DFT results

crystal & space group & system & method & atomic volume [Å³/atom] & expt. \\
\hline
tetragonal TaP (tantalum phosphide) & No. 109 & -2.4% uniaxial strain along [001] & revTPSS & 15.3 & - \\
RbLiZrF6 & P312 & - & PBEsol+U & 17.2 & - \\
rhombohedral ZnSiS$_3$ & No. 148 & - & HSE06+D3 & 17.8 & - \\
cubic Mg$_2$Sr & No. 227 & - & DFT (PBEsol) & 30.5 & Mg2Sr (P63/mmc): volume 31.40 Å³/atom (diffraction) \\
Mg2SeTe & R-3m & +0.5% uniaxial strain along [1-100] & r2SCAN meta-GGA & 23.3 & - \\
monoclinic Ba$_2$Ca$_2$SiGeSe$_8$ & No. 6 & - & MACE-MPA-0 (machine-learned potential) & 29.5 & - \\
Sn2Pb2SSe3 & R3m & - & r2SCAN meta-GGA & 27.8 & - \\
tetragonal LiMgBN$_2$ & No. 119 & - & BLYP & 13.4 & - \\
BiCuSeO & P4/nmm & +1.5% biaxial strain in the (001) plane & DFT (PBEsol) & 17.0 & - \\
tetragonal Ti$_2$MoNi & No. 123 & - & MS1 & 14.6 & - \\
monoclinic In$_3$BiTe$_2$ & No. 12 & - & PET-OMAD-S (machine-learned potential) & 29.2 & - \\
monoclinic CsSnFBr$_2$ & No. 11 & - & HSE06 hybrid DFT & 33.1 & - \\
hexagonal HfPdGa & No. 187 & - & r2SCAN meta-GGA & 16.9 & HfPdGa (P-62c): volume 16.99 Å³/atom (293 K, diffraction) \\
TiAlB4 & P6/mmm & 2 + 2 superlattice & DFT (PBEsol) & 8.4 & - \\
Na3AgBr3I & Cm & - & DFT (PBEsol) & 34.9 & - \\
rhombohedral La$_2$AsTe & No. 166 & -1% biaxial strain in the (11-20) plane & PET-OMat-S (machine-learned potential) & 31.4 & - \\